Calculated properties

optB88-vdW run on lead(II) oxide (PbO) (P6₃/mmc, no. 194) (remark: doubtful: the result may have an error that comes from the set-up or the analysis; without LO-TO splitting) finished: highest phonon wavenumber at q = 0 (without LO–TO splitting) = 378 1/cm
DFT-r2SCAN run on barium calcium nitride (BaCaN₄) (C2, no. 5), (001) biaxial strain, ε_∥ = -3%, ε_⊥ = 0 (remark: without LO-TO splitting) finished: highest phonon wavenumber at q = 0 (without LO–TO splitting) = 1623 1/cm
DFT-r2SCAN run on ZrMo2O8 (C2/c), -2.25% uniaxial strain along [001] (remark: without LO-TO splitting) finished: highest phonon wavenumber at q = 0 (without LO–TO splitting) = 1023 1/cm
DFT-PBEsol run on Cu₂ScYO₂Se₂ (P4mm, no. 99) (remark: without LO-TO splitting) finished: highest phonon wavenumber at q = 0 (without LO–TO splitting) = 537 1/cm
PET-MAD-S 1.6 (machine-learned potential) run on Mg-Y-Pt compound MgYPt₂ (P4/mmm, no. 123) (remark: without LO-TO splitting) finished: highest phonon wavenumber at q = 0 (without LO–TO splitting) = 292 1/cm
DFT-PBEsol run on lithium uranium oxide (Li₃UO₄) (I4/mmm, no. 139), +1% strain applied along the [100] axis (remark: without LO-TO splitting) finished: highest phonon wavenumber at q = 0 (without LO–TO splitting) = 601 1/cm
SevenNet-0 (machine-learned potential) run on Nb-Mo compound Nb₃Mo (Immm, no. 71) (remark: without LO-TO splitting) finished: highest phonon wavenumber at q = 0 (without LO–TO splitting) = 167 1/cm
DFT-PBEsol run on magnesium niobate (MgNb₂O₆) (C2/m, no. 12) (remark: without LO-TO splitting) finished: highest phonon wavenumber at q = 0 (without LO–TO splitting) = 853 1/cm [lab value: MgNb2O6 (Pbcn): highest zone-centre phonon = 906.8 cm⁻¹ (powder, doped, Raman)]